First-principles data

According to r2SCAN+D3(BJ), monoclinic NbPt2S4Se2 (C2/m) (at 3 gigapascals) has a lattice constant a of 17.99 Å, a lattice constant b of 3.541 Å, a lattice constant c of 5.384 Å, a density of 7.453 g/cm³, a mean distance to the nearest neighbour of 2.421 Å and a shortest distance from Pt to its first shell of neighbours of 2.364 Å.
At the r2SCAN level, α-BaCu2Se2 shows a lattice constant a of 9.587 Å, a lattice constant b of 4.198 Å, a lattice constant c of 10.78 Å, a density of 6.464 g/cm³, a mean distance to the nearest neighbour of 2.612 Å and a shortest distance from Ba to its first shell of neighbours of 3.204 Å. In experiments on it, a = 9.575, b = 4.202, c = 10.755 Å (295 K, powder XRD, on the paper's own axes).
At the r2SCAN level, tetragonal ScRhPtSn (I-4m2) shows a lattice constant a of 4.222 Å, a lattice constant c of 7.597 Å, a density of 11.32 g/cm³ and a mean distance to the nearest neighbour of 2.840 Å.
According to r2SCAN, orthorhombic Sr4Pd3Au5Sn2Ge6 (Fmm2) has a lattice constant a of 8.944 Å, a lattice constant b of 8.965 Å, a lattice constant c of 21.65 Å, a density of 8.909 g/cm³ and a mean distance to the nearest neighbour of 2.733 Å.
At the r2SCAN level, TiTaNiCu2 (P4/nmm) (-1.2% biaxial strain in the (110) plane) shows a lattice constant a of 3.119 Å, a lattice constant c of 13.79 Å, a density of 10.27 g/cm³, a mean distance to the nearest neighbour of 2.510 Å, a shortest distance from Ni to its first shell of neighbours of 2.462 Å and a longest distance from Ni to its first shell of neighbours of 2.610 Å.
According to r2SCAN, orthorhombic Fe9Mo3Co2 (Amm2) (at 15 gigapascals) (remark: doubtful) has a lattice constant a of 4.053 Å, a lattice constant b of 4.051 Å, a lattice constant c of 19.89 Å, a density of 9.239 g/cm³, a mean distance to the nearest neighbour of 2.459 Å and a shortest distance from Mo to its first shell of neighbours of 2.467 Å.
According to PBEsol, delafossite copper indium oxide (R-3m) (uniaxial strain ∥ [1-100]: -1%) has a lattice constant a of 3.288 Å, a lattice constant c of 17.35 Å, a density of 6.411 g/cm³, a mean distance to the nearest neighbour of 1.913 Å, a shortest distance from O to its first shell of neighbours of 1.825 Å and a longest distance from O to its first shell of neighbours of 1.825 Å. In the lab, unstrained CuInO2 (delafossite, R-3m) shows a = 3.292, c = 17.388 Å.
At the r2SCAN level, tetragonal YBa2Ag3O6 (P4/mmm) (at 4 gigapascals) shows a lattice constant a of 4.031 Å, a lattice constant c of 12.08 Å, a density of 6.625 g/cm³, a mean distance to the nearest neighbour of 2.196 Å, a shortest distance from Ag to its first shell of neighbours of 1.999 Å and a longest distance from Ag to its first shell of neighbours of 2.023 Å.
At the r2SCAN level, CuGe4Se3Te2 (I4mm) (at 4 GPa) shows a lattice constant a of 3.931 Å, a lattice constant c of 27.98 Å, a density of 6.501 g/cm³, a mean distance to the nearest neighbour of 2.588 Å, a shortest distance from Cu to its first shell of neighbours of 2.605 Å and a longest distance from Cu to its first shell of neighbours of 2.779 Å.
According to HSE06+D3, trigonal Ca2PbCl6 (P-31m) has a lattice constant a of 7.259 Å, a lattice constant c of 5.893 Å, a density of 3.088 g/cm³, a mean distance to the nearest neighbour of 2.774 Å, a shortest distance from Ca to its first shell of neighbours of 2.759 Å and a longest distance from Ca to its first shell of neighbours of 2.759 Å.
At the r2SCAN level, Sb2RuFeO6 (Cm) (-3% uniaxial strain along [100]) shows a lattice constant a of 5.630 Å, a lattice constant b of 5.738 Å, a lattice constant c of 8.173 Å, a density of 6.248 g/cm³, a mean distance to the nearest neighbour of 1.984 Å and a shortest distance from Ru to its first shell of neighbours of 2.011 Å.
According to HSE06+D3, monoclinic C14H24Ge2 (C2/m) (remark: doubtful: two programs disagree under rVV10) has a lattice constant a of 14.11 Å.
According to r2SCAN, monoclinic NaSr2Fe2N3 (C2/c) (uniaxial strain ∥ [100]: -1.5%) has a lattice constant a of 6.406 Å, a lattice constant b of 11.46 Å, a lattice constant c of 7.088 Å, a density of 4.493 g/cm³, a mean distance to the nearest neighbour of 2.111 Å and a shortest distance from Fe to its first shell of neighbours of 1.863 Å.
At the r2SCAN level, rhombohedral In2Ga3AsSb4 (R3m) shows a lattice constant a of 4.393 Å, a lattice constant c of 53.89 Å, a density of 5.534 g/cm³ and a mean distance to the nearest neighbour of 2.633 Å.
At the r2SCAN level, TaNbAs2 (Imm2) (-2.4% biaxial strain in the (001) plane) shows a lattice constant a of 3.359 Å, a lattice constant b of 3.375 Å, a lattice constant c of 12.05 Å, a density of 10.30 g/cm³, a mean distance to the nearest neighbour of 2.591 Å and a shortest distance from As to its first shell of neighbours of 2.590 Å.
According to PBEsol, tetragonal Mn5Ir4 (I4/mmm) (at 12 gigapascals) (remark: not the ground state) has a lattice constant a of 7.689 Å, a lattice constant c of 3.586 Å, a density of 16.35 g/cm³, a mean distance to the nearest neighbour of 2.473 Å, a shortest distance from Ir to its first shell of neighbours of 2.549 Å and a longest distance from Ir to its first shell of neighbours of 2.597 Å.
At the HSE06+D3 level, triclinic C4H4O2 (P-1) (at 2 gigapascals) shows a lattice constant a of 4.798 Å, a lattice constant b of 6.523 Å, a lattice constant c of 6.730 Å, a density of 1.556 g/cm³, a mean distance to the nearest neighbour of 1.127 Å and a shortest distance from O to its first shell of neighbours of 1.016 Å. When C4H4O2 (P-1) is measured, a = 5.016, b = 6.926, c = 7.084 Å (single crystal, 118 K, single-crystal X-ray diffraction, on the paper's own axes).
At the r2SCAN level, RbAg3I6 (Cmmm) (at 6 GPa) shows a lattice constant a of 10.22 Å, a lattice constant c of 3.897 Å, a density of 6.255 g/cm³, a mean distance to the nearest neighbour of 2.801 Å, a shortest distance from Ag to its first shell of neighbours of 2.706 Å and a longest distance from Ag to its first shell of neighbours of 2.906 Å.
According to PBEsol, tetragonal FeNi9Zn2 (P4/mmm) has a lattice constant a of 3.507 Å, a lattice constant c of 10.51 Å, a density of 9.184 g/cm³, a mean distance to the nearest neighbour of 2.461 Å, a shortest distance from Ni to its first shell of neighbours of 2.443 Å and a longest distance from Ni to its first shell of neighbours of 2.509 Å.
According to rev-vdW-DF2, rhombohedral VHfTaSe6 (R3) has a lattice constant a of 6.151 Å, a lattice constant c of 18.44 Å, a density of 7.293 g/cm³ and a mean distance to the nearest neighbour of 2.570 Å.
According to PBEsol, tetragonal Rh6CuNiAl4 (I4/mmm) has a lattice constant a of 4.190 Å, a lattice constant c of 17.61 Å, a density of 9.106 g/cm³, a mean distance to the nearest neighbour of 2.542 Å, a shortest distance from Al to its first shell of neighbours of 2.526 Å and a longest distance from Al to its first shell of neighbours of 3.047 Å.
At the r2SCAN level, tetragonal Hf5RhRu4 (P4/mmm) (+1% isotropic strain within the (001) plane) shows a lattice constant a of 3.269 Å, a lattice constant c of 15.96 Å, a density of 13.62 g/cm³, a mean distance to the nearest neighbour of 2.801 Å, a shortest distance from Rh to its first shell of neighbours of 2.811 Å and a longest distance from Rh to its first shell of neighbours of 2.811 Å.
According to r2SCAN+D3(BJ), C18H4Cl4As4S4 (P-1) (-3% uniaxial strain along [001]) has a lattice constant a of 7.176 Å, a lattice constant b of 8.891 Å, a lattice constant c of 9.605 Å, a density of 2.435 g/cm³, a mean distance to the nearest neighbour of 1.454 Å and a shortest distance from C to its first shell of neighbours of 1.082 Å.
According to r2SCAN, orthorhombic HfTiPd2Ni2Al2 (Pmn21) has a lattice constant a of 4.340 Å, a lattice constant b of 8.714 Å, a lattice constant c of 6.114 Å, a density of 8.770 g/cm³, a mean distance to the nearest neighbour of 2.597 Å and a shortest distance from Al to its first shell of neighbours of 2.578 Å.
According to r2SCAN, rhombohedral YSc2In2N5 (R3m) has a lattice constant a of 3.310 Å, a lattice constant c of 39.74 Å, a density of 6.320 g/cm³ and a mean distance to the nearest neighbour of 2.305 Å.
At the HSE06 level, monoclinic HgSb2SeSCl2 (Cm) (+2% isotropic strain within the (100) plane) shows a lattice constant a of 14.84 Å, a lattice constant b of 4.001 Å, a lattice constant c of 7.852 Å, a density of 4.683 g/cm³, a mean distance to the nearest neighbour of 2.752 Å and a shortest distance from Hg to its first shell of neighbours of 3.602 Å.
According to r2SCAN, orthorhombic ZrCrSb (Pnma) (uniaxial strain ∥ [010]: +1.6%) has a lattice constant a of 6.913 Å, a lattice constant b of 4.212 Å, a lattice constant c of 8.261 Å, a density of 7.317 g/cm³, a mean distance to the nearest neighbour of 2.777 Å and a shortest distance from Cr to its first shell of neighbours of 2.698 Å.
At the r2SCAN level, trigonal Mg2Hg4SSe5 (P3m1) (-2% isotropic strain within the (0001) plane) shows a lattice constant a of 4.210 Å, a lattice constant c of 21.35 Å, a density of 6.475 g/cm³, a mean distance to the nearest neighbour of 2.589 Å, a shortest distance from Se to its first shell of neighbours of 2.566 Å and a longest distance from Se to its first shell of neighbours of 2.669 Å.
At the PBEsol level, monoclinic MnFe6 (C2/m) (remark: not the ground state; doubtful) shows a lattice constant a of 10.56 Å, a lattice constant b of 2.412 Å, a lattice constant c of 5.927 Å, a density of 9.261 g/cm³, a mean distance to the nearest neighbour of 2.409 Å and a β of the conventional cell of 112.1 °.
At the rev-vdW-DF2 level, WMo3Se3Te5 (P3m1) (+3% biaxial strain in the (0001) plane) shows a lattice constant a of 3.551 Å, a lattice constant c of 26.96 Å, a density of 7.597 g/cm³, a mean distance to the nearest neighbour of 2.664 Å, a shortest distance from W to its first shell of neighbours of 2.739 Å and a longest distance from W to its first shell of neighbours of 2.740 Å.
At the r2SCAN+D3(BJ) level, tetragonal oxygen (I4/mmm) (at 4 gigapascals) shows a lattice constant a of 2.309 Å, a lattice constant c of 7.080 Å, a density of 2.816 g/cm³ and a change in volume of -8.646 %. Experiment gives O2 (solid) at ambient pressure a density of 1.366 g/cm³ (50 K).
At the r2SCAN level, trigonal CsTlTaCl6 (P3m1) (-1.5% isotropic strain within the (0001) plane) shows a lattice constant a of 7.003 Å, a lattice constant c of 6.048 Å, a density of 4.725 g/cm³, a mean distance to the nearest neighbour of 2.623 Å, a shortest distance from Tl to its first shell of neighbours of 3.267 Å and a longest distance from Tl to its first shell of neighbours of 3.508 Å.